Calculated properties

| formula | symmetry | case | theory | result | lab value |
|---|---|---|---|---|---|
| InGaF6 | R-3 | - | r2SCAN+U | volume 13.0 Å³ per atom | - |
| Co2Al3V5O20 | Cmcm | - | r2SCANh | formation energy -2.52 eV per atom | - |
| magnesium nickel silicide Mg2NiSi | P63/mmc, hexagonal | - | r²SCAN | density 3.60 g/cm³; energy above competing phases 65 meV/atom; cohesive energy 3.46 eV/atom; states at Fermi level 0.36 per eV per atom | - |
| Ca-Fe-Sn compound CaFeSn | P4/nmm, tetragonal | - | r²SCAN | largest atomic moment 3.02 μB; magnetisation 0.00 T; size of the spin polarisation at Fermi level 0.0 %; lead of parallel spins over the best other order -194 meV per magnetic atom | - |
| magnesium nickel silicide MgNiSi | Imma, orthorhombic | no spin | r²SCAN | shear modulus 81 GPa; Young's modulus 202 GPa | - |
| thallium vanadium sulfide | I-43m, cubic | - | the RPA on the volume (on PBEsol's orbitals) | volume by the RPA 26.57 Å³ per atom | volume = 26.41 Å³/atom (diffraction) |
| CuSiNS | Pca21 | - | r²SCAN | formation energy -0.74 eV per atom | - |
| Rb-Sn compound RbSn | C2/c, monoclinic | - | PBE | volume 45.6 Å³ per atom | RbSn (I41/acd): volume = 41.50 Å³/atom (295 K, diffraction) |